At the PET-MAD-S 1.6 (machine-learned potential) level, trigonal Mg₂Hg₄S₃Se₃ (P3m1) (remark: without LO-TO splitting) shows a highest zone-center phonon of 356 cm⁻¹.
At the DFT (PBEsol) level, SnSi3 (P-4m2) (+2% biaxial strain in the (110) plane) shows a volume of 23.7 Å³ per atom.
According to DFT (r2SCAN), tetragonal ThPt₂Ge₂ (P4/nmm) (+1% biaxial strain in the (001) plane) (remark: doubtful) has an energy relative to the unstrained cell of 1.834 meV/atom.
At the MACE-MPA-0 (machine-learned potential) level, orthorhombic LaFeIn₂ (Cmmm) shows a volume of 25.4 Å³ per atom.
At the DFT (PBE) level, CuCd2GaS4 (I-42m) (-3.6% biaxial strain in the (100) plane) shows a volume of 21.8 Å³ per atom.
At the DFT (PBE) level, Fe3Ni5 (Pmm2) (-0.5% biaxial strain in the (001) plane) shows a magnetic moment of 1.36 μB per atom.
At the RPBE level, B2 CaCd (Pm-3m) shows a density of states within about 0.2 eV of the Fermi level of 0.711 states/eV per atom and a mean Fermi velocity of 6.804 10⁵ m/s.
When unstrained GeO2 (P42/mnm) is measured, the electronic permittivity is 4.4 (along c). When unstrained GeO2 (tetragonal, rutile, P42/mnm) is measured, the refractive index is 2.05. According to DFT (PBE), rutile GeO₂ (+2% biaxial strain in the (100) plane, other dimensions held) (remark: doubtful) has a mean electronic relative permittivity of 5.016 and a long-wavelength refractive index (mean over directions) of 2.240.
According to DFT (PBE), orthorhombic Fe₉Pt₂Ge (Cmmm) (-0.5% uniaxial strain along [100]) has a lattice constant a of 5.190 Å, a lattice constant b of 15.72 Å, a lattice constant c of 3.719 Å, a density of 10.57 g/cm³, a mean distance to the nearest neighbour of 2.571 Å and a shortest distance from Pt to its first shell of neighbours of 2.595 Å.
According to DFT (PBEsol), tetragonal MgLaLuO₄ (I4mm) (remark: without LO-TO splitting) has a highest zone-center phonon of 813 cm⁻¹.
According to PBE+D3, orthorhombic Pb₃GeSn₂ (Imm2) (+1.5% shear strain between [100] and [010]) has a density of states within about 0.2 eV of the Fermi level of 0.212 states/eV per atom, an energy relative to the unstrained cell of 0.278 meV/atom and a shear stress of 0.156 GPa.
According to GFN1-xTB (tight binding), orthorhombic Co₃NiSi₈ (Cmmm) (-1.5% biaxial strain in the (001) plane) has a volume of 13.7 Å³ per atom.
According to WC, cubic Cu₂NiAl (F4̄3m) has a density of states within about 0.2 eV of the Fermi level of 0.399 states/eV per atom and a mean Fermi velocity of 8.138 10⁵ m/s.
According to PBE+D3(BJ), rhombohedral ZnCdSn₂O₆ (R3) has a hole mass (harmonic mean over directions) of 2.707 m_e.
In the lab, unstrained NiSi2 (Fm-3m) shows a volume of 13.17 Å³/atom (diffraction). At the GFN1-xTB (tight binding) level, cubic NiSi₂ (Fm3̄m) (+1% biaxial strain in the (111) plane) shows a volume of 15.1 Å³ per atom.
At the DFT (r2SCAN) level, trigonal Ga₂BAs₃ (P3m1) shows a lattice constant a of 3.811 Å, a lattice constant c of 9.415 Å, a density of 5.260 g/cm³, a mean distance to the nearest neighbour of 2.263 Å, a shortest distance from As to its first shell of neighbours of 2.069 Å and a longest distance from As to its first shell of neighbours of 2.446 Å.
Measurements on MoN (P63mc) find a volume of 10.01 Å³/atom (diffraction). According to DFT (r2SCAN), hexagonal MoN (P6₃/mmc) has a volume of 10.0 Å³ per atom.
At the DFT (PBE) level, orthorhombic Sr₃FeSn₂Sb (Cmce) shows a lattice constant a of 20.20 Å, a lattice constant b of 6.934 Å and a lattice constant c of 13.50 Å.
At the PET-OMat-S (machine-learned potential) level, MnGaSe2Br (P2/m) (remark: not the ground state) shows a formation energy of -0.39 eV per atom.
At the DFT (PBE) level, hexagonal Hg₃InGa₂C₃ (P6̄2m) (remark: doubtful) shows a density of states within about 0.2 eV of the Fermi level of 0.183 states/eV per atom.
At the hybrid DFT (HSE06) level, trigonal ScBN₂ (P3m1) (on the lattice of AlBN2) shows a theoretical band gap of 2.78 eV.
According to DFT (PBE), orthorhombic Ga₇P₆As (Imm2) (-2% uniaxial strain along [100]) has a lattice constant a of 3.840 Å, a lattice constant b of 27.42 Å, a lattice constant c of 5.579 Å, a density of 4.233 g/cm³, a mean distance to the nearest neighbour of 2.379 Å and a shortest distance from Ga to its first shell of neighbours of 2.370 Å.
At the PW91 level, tetragonal CdMnBi₂ (P4/nmm) shows a formation energy of 0.22 eV per atom.
According to DFT (PBEsol), CrMoN2 (P-3m1) (+3% biaxial strain in the (0001) plane) (remark: doubtful) has a theoretical band gap of 0.00 eV.
According to MACE-MPA-0 (machine-learned potential), tetragonal NaAg₂PS₄ (I4̄2m) (-2.4% uniaxial strain along [001]) has an energy relative to the unstrained cell of 0.560 meV/atom and a uniaxial stress, positive in tension of -0.324 GPa.
According to DFT (PBE), monoclinic Pt₂GeSi (P2₁/m) has a density of states within about 0.2 eV of the Fermi level of 0.269 states/eV per atom.
In experiments on LaRu3Si2 (P63/m), the volume is 16.55 Å³/atom (diffraction). At the PBE+rVV10L level, LaRu3Si2 (P6/mmm) shows a volume of 16.7 Å³ per atom.
At the DFT (PBE) level, InGa2N3 (Cm) (-2% biaxial strain in the (100) plane) shows a lattice constant a of 5.815 Å, a lattice constant b of 9.815 Å, a lattice constant c of 5.666 Å, a density of 6.428 g/cm³, a mean distance to the nearest neighbour of 1.976 Å and a shortest distance from Ga to its first shell of neighbours of 1.919 Å.
According to DFT (PBE), rhombohedral MgZn₃O₄ (R3̄m) has a bulk modulus of 161 GPa.
According to rev-vdW-DF2, rhombohedral InGaSe₂ (R3m) (+3% uniaxial strain along [1-100]) has a volume of 27.6 Å³ per atom.
According to DFT (PBEsol), tetragonal KCu₄O₃ (P4/mmm) has a density of 5.330 g/cm³, a mean distance to the nearest neighbour of 2.143 Å, a lattice constant a of 3.685 Å, a lattice constant c of 7.829 Å and a mean distance from the O site to its first shell of neighbours of 2.105 Å.
At the PBE+U level, rhombohedral Mn₃Ni₄AgO₁₂ (R3̄) shows a magnetic moment of 0.70 μB per atom.